Crystal & Space group & System & Theory & Remark & Result & observed \\
\hline
TiWO5 & Amm2 & - & revPBE & - & density of states within about 0.2 eV of the Fermi level 0.078 states/eV per atom & - \\
B1 rubidium chloride & - & at 3 gigapascals & SCAN & - & calculated smallest direct gap 5.964 eV & RbCl (Fm-3m) at ambient pressure: band gap 8.5 eV \\
SiCO$_{4}$ & C222$_{1}$ & - & DFT-PBE & - & volume 10.6 Å³/atom & - \\
YScN$_{2}$ & P4/mmm & - & DFT-r2SCAN & - & volume 13.2 Å³/atom & - \\
WTa$_{2}$C$_{3}$ & P$\bar{3}$m1 & - & PET-OMat-S (machine-learned potential) & - & elastic constant C44 219.6 GPa; Poisson's ratio (Hill average) 0.286; longitudinal speed of sound in a polycrystal 6.207 km/s; transverse speed of sound in a polycrystal 3.396 km/s; elastic Debye temperature 507.3 K & - \\
AlCo$_{2}$Ir & P4/mmm & - & DFT (LDA) & - & net moment 0.53 μB/atom & - \\
SnBaO$_{2}$ & R3m & - & DFT-r2SCAN & - & mean electron mass 1.08 m_e & - \\
Te & C2/m & - & DFT-PBEsol & - & mean Fermi velocity 6.475 10⁵ m/s & - \\
Ni$_{7}$Co$_{2}$Fe$_{3}$ & Amm2 & - & MACE-MPA-0 (machine-learned potential) & - & energy of formation -0.07 eV/atom & - \\
CaFeCoSb2 & I-4m2 & - & DFT-r2SCAN & not the ground state & density of states within about 0.2 eV of the Fermi level 0.486 states/eV per atom; spin polarisation near the Fermi level -28.16 %; largest spin moment on one atom 2.406 μB & - \\
B2 CuY & - & at 4 gigapascals & DFT (LDA) & - & calculated band gap 0.00 eV & CuY (B2 (CsCl type), Pm-3m) at ambient pressure: band gap 0 eV (a metal, no gap) \\
Ta$_{2}$La$_{3}$N$_{3}$O$_{4}$ & I$\bar{4}$m2 & under uniaxial strain of -0.75% in the [110] direction & DFT-r2SCAN & - & volume 14.1 Å³/atom & - \\